Simulation summary

formula	symmetry	system	functional	calculated bandgap [eV]	measured
ilmenite-type LiTaO3	R-3	+3.6% shear strain between [11-20] and [0001]	HSE06@PBE	6.3	unstrained LiTaO3 (R3c): band gap 4.8 eV (powder, UV-vis diffuse reflectance)
CuZnSe2	R3m	+2% equibiaxial strain in (0001)	DFT (LDA)	0.0	-
SiO2	P6322	at 2 GPa	HSE06@PBE	7.3	SiO2 (phase not stated) at ambient pressure: band gap 9.0 eV (300 K)
ordered Sc0.8In0.2N	R-3m	(0001)-plane biaxial strain: +1.6%, cell clamped out of plane	DFT-r2SCAN	0.9	-
ordered In0.75Al0.25P0.5As0.5	Cm	+1% equibiaxial strain in (001)	HSE06@PBE	1.2	-
ordered Hf0.25Zr0.25Ti0.5O2	Pm	under uniaxial strain of +0.75% in the [010] direction	HSE06+D3(BJ)	4.3	-
Mg2SnO4 (magnesium orthostannate)	Pbam	-	HSE06@PBE	4.3	-
TiGeO4	P-421m	-0.75% equibiaxial strain in (001)	PBE0	3.9	-